With PET-OMat-S (machine-learned potential), we obtain for ordered Zr0.5Ti0.5O2 [P-4m2] (at 5 GPa) a volume per atom of 11 Å^3/atom. Calculations on 1T-HfS2 [P-3m1] with DFT-LDA yield a volume per atom of 21 Å^3/atom. Calculations on Mn2 N1 Ni2 [Cmmm] with DFT (PBEsol) yield a magnetic moment of 1.2 μB per atom. With HSEsol, we obtain for N2 O1 Si1 Ti1 [Cc] (on the lattice of GeSiN2O) a calculated direct gap E_g,dir of 4.132 eV. With PBE0, we obtain for Hf1 O2 [I41/amd] (on the lattice of TiO2) a calculated band gap E_g of 6.9 eV. When unstrained Hf1 O2 (amorphous) is measured, the band gap is 5.7 eV (electron energy loss spectroscopy). Calculations on ordered Hf0.25Zr0.25Ti0.5O2 [Cmm2] (+0.5% uniaxial strain along [100]) with PET-MAD-S 1.6 (machine-learned potential) yield an E(ε) − E(0) of 0.356 meV per atom and a uniaxial stress σ (positive in tension) of 1.954 GPa. With SevenNet-l3i5 (machine-learned potential), we obtain for Bi1 Ga1 Pd3 S2 [R-3m] (remark: without LO-TO splitting) a maximum zone-center phonon frequency (no LO-TO splitting) of 307 cm⁻¹. With DFT (PBEsol), we obtain for α-LiGaO2 [R-3m] a unit cell dimension a of 2.912 Å, a c-axis lattice parameter of 14.42 Å, a mass per unit volume of 5.111 g cm⁻³ and an average nearest-neighbor distance ⟨d_NN⟩ of 2.035 Å. In the lab, LiGaO2 (R-3m) shows a = 2.911, c = 14.466 Å (powder). In the lab, LiGaO2 (orthorhombic, Pna21) shows a density of 4.175 g/cm³.